When Sn4PbGeSi2 (I-4, no. 82) is calculated with vdW-DF-cx, the volume is 30 Å^3/atom. We ran LDA on ordered Ti0.5Zr0.5Se0.5Te1.5 (P3m1, no. 156) and found that its volume is 26 Å^3/atom. We ran HISS on Pt2Rh (I4/mmm, no. 139) and found that its volume is 15 Å^3/atom. When ordered MgS0.8Te0.2 (R3m, no. 160) is calculated with PBEsol, the volume is 24 Å^3/atom. We ran HSE06 on MgCd3TeS3 (Cm) and found that its volume is 27 Å^3/atom. When Zr2TiNi (P4/mmm) is calculated with r2SCAN, the volume is 18 Å^3/atom. We ran LDA on dilithium oxide (Fm-3m, no. 225) and found that its volume is 8 Å^3/atom. As measured, it has a volume of 8.18 Å³/atom (diffraction). When Y2CoPtC (P4/mmm, no. 123) is calculated with PBEsol, the volume is 17 Å^3/atom. When CdHg5S2Se4 (P1, no. 1) is calculated with r2SCAN, the volume is 28 Å^3/atom. When SrNiSi2 (C2/m, no. 12) is calculated with MACE-MPA-0 (machine-learned potential), the volume is 19 Å^3/atom. When rutile tin(IV) oxide (+2.4% [001] uniaxial strain) is calculated with mBEEF, the volume is 12 Å^3/atom. Experiment gives unstrained SnO2 (P42/mnm) a volume of 11.92 Å³/atom (diffraction). When Sc2Hf2O7 (C2/m, no. 12) is calculated with SevenNet-l3i5 (machine-learned potential), the volume is 15 Å^3/atom.